Calculated properties

Calculations on ScMo2O6 [P2_1/c, #14] with HSE06 hybrid DFT yield a calculated E_g of 0.00 eV.
Calculations on Ba3Si6O12N2 [P-3, #147] with HSE06 hybrid DFT yield a calculated E_g of 6.40 eV. Measurements on it find an optical gap of 5.25 eV (powder, Tauc plot with exponent 1/2, diffuse reflectance).
Calculations on Ba2YTaO6 [I4/m] with r2SCANh yield a calculated E_g of 4.94 eV. Experimentally, Ba2YTaO6 (Fm-3m) has a band gap of 4.6 eV (powder, diffuse reflectance).
With r2SCAN meta-GGA, we obtain for Ti3C2H [P-3m1, #164] a V/N of 10.1 Å3/atom.
With HSE06 hybrid DFT, we obtain for Sr4LaO(BO3)3 [Cm, #8] a calculated E_g^dir of 5.72 eV and a calculated SOC-corrected band gap of 5.72 eV.
Calculations on BaSi2-type BaGe2 with HSE06 with spin-orbit coupling yield a calculated E_g of 1.04 eV. Experimentally, it has a band gap of 1.0 eV (orthorhombic).
Calculations on LiSr2GaAs2F2 [P-4m2, #115] with HSE06 hybrid DFT yield a calculated E_g of 1.63 eV.
Calculations on MnFe3Co4 [Im-3m, #229] with r2SCAN meta-GGA yield a shear modulus G of 125 GPa and a Young's modulus of 311 GPa.
Calculations on the (110) surface of ZnAl2Se2S2 [C2, #5] with r2SCAN+rVV10 (remark: may be polar) yield a surface formation energy of 0.70 J/m².
With r2SCAN meta-GGA, we obtain for CaTi2SnO6 [Amm2, #38] a shear modulus G of 53 GPa and a Young's modulus of 134 GPa.
With r2SCAN+rVV10, we obtain for suolunite (Ca2Si2O5(OH)2·H2O) a V/N of 10.1 Å3/atom. Experimentally, it has a volume of 10.29 Å³/atom (diffraction).
With PBEsol+DMFT at 600 K with no U on the anions, paramagnetic, we obtain for ilmenite-type MnGeO3 [R-3] (double counting: following, bands: pbesol, kelvin: 600) a DMFT-calculated electronic gap of the paramagnet of 2.24 eV, a largest PM-state long-lived site magnetic moment along one axis calculated with DMFT of 4.80 μ_B and a highest DMFT-calculated instantaneous local moment along the quantization axis of 4.82 μ_B.
Calculations on the (100) surface of Fe6Ga [C2/m, #12] with r2SCAN meta-GGA yield a vacuum work function of 4.38 eV.
Calculations on OsAl2 [I4/mmm, #139] with r2SCAN meta-GGA yield a critical tensile strain ε_c at peak stress of 20 % and an ideal strength under tension parallel to c of 21.7 GPa.
With r2SCAN+rVV10, we obtain for Zr3NbSe8 [R-3m, #166] a magnetization M of 0.00 Bohr magnetons per atom.
With r2SCAN+rVV10, we obtain for elpasolite Cs2LiLaBr6 [Fm-3m, #225] a magnetization M of 0.00 Bohr magnetons per atom.
With r2SCAN meta-GGA, we obtain for the (112) surface of YTaN2 [Pnma, #62] a vacuum work function of 3.58 eV.
Calculations on 413 MAX phase AlTi4N3 with r2SCAN meta-GGA yield a shear modulus G of 164 GPa and a Young's modulus of 391 GPa. As measured, it has a shear modulus of 127 GPa (polycrystal, less than 1 vol% TiN) and a Young's modulus of 310 GPa (polycrystal, 295 K, ultrasonic pulse-echo).
With r2SCAN+DMFT at 600 K with a fixed double counting, paramagnetic, we obtain for Sr2CuO4 [I4/mmm, #139] (double counting: fixed, bands: r2scan, kelvin: 600) a DMFT-calculated electronic gap of the paramagnet of 0.0 eV, a DFT+DMFT mass enhancement factor of 1.09, a largest PM-state long-lived site magnetic moment along one axis calculated with DMFT of 0.04 μ_B and a highest DMFT-calculated instantaneous local moment along the quantization axis of 0.958 μ_B.
Calculations on the (10-17) surface of ScTi4N5 [R-3m, #166] with r2SCAN meta-GGA yield a surface formation energy of 1.85 J/m².
Calculations on MnWO4 [P2/c] with r2SCAN+U+rVV10 yield a mass per unit volume of 7.31 g/cc and a decomposition energy (negative if stable) of -106 meV per atom. When MnWO4 (P2/c) is measured, the density is 7.2 g/cm³ (huebnerite, mineral, from specific gravity).
Calculations on WCo7 [P-6m2] with r2SCAN meta-GGA yield a shear modulus G of 98 GPa and a Young's modulus of 257 GPa.
Calculations on BaPbO3 [Imma, #74] with AFQMC on cohesion (with the RPA's size correction) yield an auxiliary-field QMC cohesive energy E_coh of 4.70 eV atom⁻¹ and a correlation fraction of the cohesive energy (E_coh^corr/E_coh) of 49.1 %.
Calculations on CaFe4Al8 [I4/mmm, #139] with r2SCAN meta-GGA yield a ΔH_f of -0.30 eV atom⁻¹.